DFT results

At the optPBE-vdW level, pyrochlore Y2V2O7 shows a density of states within about 0.4 eV of the Fermi energy of 0.480 states/eV per atom, an electron spin polarization in an energy window around E_F of 98.29 % and a maximum local spin moment of 1.011 μ_B. At the DFT (LDA) level, hexagonal SrNiSe3 [P63mc] (remark: doubtful: it includes the strain energy of another functional's geometry) shows a heat of formation of -0.79 eV atom⁻¹. According to DFT-r2SCAN, rhombohedral AuSnBi [R-3m] (remark: doubtful: it includes the strain energy of another functional's geometry) has a heat of formation of 0.05 eV atom⁻¹. At the vdW-DF-cx level, monoclinic Ag2CdSiS3Te [Cm] shows an electron effective mass of 0.14 m₀. At the DFT-r2SCAN level, tetragonal AgCuHgSnTe4 [I-4] (-1.5% uniaxial deformation along [100]) shows a volume of 31.9 Å^3/atom. At the DFT-HSE06 level, HfSe2 [Pca21] shows a computed minimum direct band gap of 1.870 eV and a hole eff. mass (directional harmonic avg.) of 0.273 m₀. As measured, HfSe2 (1T, P-3m1) has a smallest direct gap of 2.02 eV (reflectivity). At the DFT-HSE06 level, Sr3HfFeRuO9 [P3m1] shows a magnetic moment per atom of 0.27 Bohr magnetons per atom. According to B3LYP, tetragonal LaScAl2O6 [P4/mmm] (+0.75% [100]/[001] shear strain) has a computed minimum direct band gap of 3.996 eV. According to DFT-HSE06, monoclinic ordered ZrPtSn0.25Ge0.25Si0.5 [Pm] (-1.2% uniaxial deformation along [001]) (remark: doubtful) has an electron effective mass of 0.92 m₀. According to AM05, δ-Al3Ni2 [P-3m1] has a volume of 13.5 Å^3/atom. According to PBEsol+DMFT, monoclinic Hf2MnS4 [C2/m] has a largest paramagnetic-state d-shell local moment at long times of 3.932 μ_B and a largest instantaneous d-shell magnetic moment of 4.012 μ_B. At the OFR2 level, trigonal S (sulfur) [P3221] shows a hole eff. mass (directional harmonic avg.) of 1.806 m₀. According to DFT (LDA), CuZr [Pm-3m] has a heat of formation of -0.11 eV atom⁻¹. At the DFT (LDA) level, trigonal Ti3Br2Cl4 [P3m1] shows an electron effective mass of 1.30 m₀. According to B3PW91, orthorhombic MgZn2SSe2 [Imm2] has a computed band gap E_g of 3.12 eV. According to DFT-HSE06, trigonal KMnVF6 [P312] (-3% (0001) biaxial strain, out-of-plane dimension fixed) has a maximum local spin moment of 4.640 μ_B, an E_strained − E_unstrained of 13.15 meV atom⁻¹ and an average in-plane stress (tensile positive) of -4.039 GPa.